DFT results

PBE predicts that the (110) surface of CoFe [Pm-3m] (9.9 Å film) (remark: doubtful: it includes the strain energy of another functional's geometry) has a γ_surf of 2.28 J m-2.
PET-OMat-S+D3(BJ) (machine-learned potential) gives CdHgBeZnS4 [Cm] a cell volume per atom of 20.7 Å³ per atom.
r2SCAN predicts that the AgCrTe2(11-20) surface [R3m] (6.2 Å thick film) has a total magnetic moment per atom of 0.75 μB per atom.
MACE-MPA-0 (machine-learned potential) predicts that Sn3Ge4Si2C [Cm] has a Voigt–Reuss–Hill shear modulus of 27.37 GPa, a Young's modulus E in the Hill approximation of 71.51 GPa, a highest zone-center phonon frequency of the computed cell of 440.8 1/cm, a ΔH_mix relative to Sn3Ge4Si3 (Cm) and Sn3Ge4C3 (Cm) of 19.70 meV atom⁻¹, a Poisson's ratio νH in the Hill approximation of 0.306 and a hardness (Vickers, empirical estimate) of 4.133 GPa.
WC gives a vanadium substitutional on Ti in RbKTiCl6 [F-43m] (on 1 of 4 sublattice sites) (remark: doubtful: it includes the strain energy of another functional's geometry) an energy of substitution of 2.40 eV.
PBEsol gives Zn4Se2STe [Pm] a mean separation ⟨d⟩ between selenium and its 4 closest neighbors of 2.456 Å and a mean separation ⟨d⟩ between sulfur and its 4 closest neighbors of 2.372 Å.
RPBE gives a C substitutional on N in zinc blende gallium mononitride (on 1 of 16 sublattice sites) an energy of substitution of 2.94 eV.
HSE06 predicts that Rb2CrF6 [Fm-3m] has a total magnetic moment per atom of 0.22 μB per atom.
PET-OMAD-S (machine-learned potential) gives the Hg2AsI(11-20) surface [R3m] (4.5 Å thick film) a γ_surf of 0.07 J m-2.
HSE06@PBE predicts that the CdSb-type zinc monoarsenide(010) surface (11.0 Å thick film) has a calculated bandgap of 1.31 eV. Experiment gives bulk ZnAs (Pbca) a band gap of 0.9 eV (diffuse reflectance).
PBE0 predicts that a neutral Ba vacancy defect in Ba2SrTi3O9 [Pmm2] (30-atom supercell) (remark: doubtful: the moment doesn't fit the electron count, so bands are partly filled on this k-mesh) has a calculated width of the largest electronic gap close to EF of 2.923 eV, a calculated E_LUMO − E_HOMO of 0.000 eV, a total magnetic moment per cell of 1 μB and a largest single-site spin moment (m_max) of 0.202 μB.
PBEsol gives an Y substitutional on Zr in ZrTi2 [P6/mmm] (25% Y doping) a cell parameter a of 4.676 Å, a c of 3.021 Å, a mean dopant–neighbour distance over the 14 closest atoms of 3.102 Å and a relative variation of the volume per atom of 2.464 %.
PBE+D3(BJ) predicts that In2PBr [Pmn2_1] (remark: doubtful: the k-points may have missed a band edge, or a crossing of bands) has a mh* (harmonic average over directions) of 0.568 m₀.
PBE predicts that the Ti2CN(110) surface [P4/mmm] (8.5 Å thick film) has a density of electronic states g(E) within roughly 0.2 eV on either side of the Fermi level of 0.246 states/eV per atom.
PET-OMAD-S (machine-learned potential) predicts that Hf2TiC3 [P-3m1] has a Voigt–Reuss–Hill shear modulus of 167.8 GPa, a Young's modulus E in the Hill approximation of 404.9 GPa, an elastic stiffness constant C11 of 449.4 GPa, an elastic stiffness constant C12 of 118.6 GPa, an elastic stiffness constant C13 of 126.8 GPa and an elastic stiffness constant C33 of 424.9 GPa.
r2SCAN gives Hf5CP4 [I4/m] a density of 10.14 g/cm3, an average distance from each atom to its closest neighbor of 2.429 Å, a cell parameter a of 8.105 Å, a c of 5.128 Å and a mean separation ⟨d⟩ between phosphorus and its 6 closest neighbors of 2.623 Å.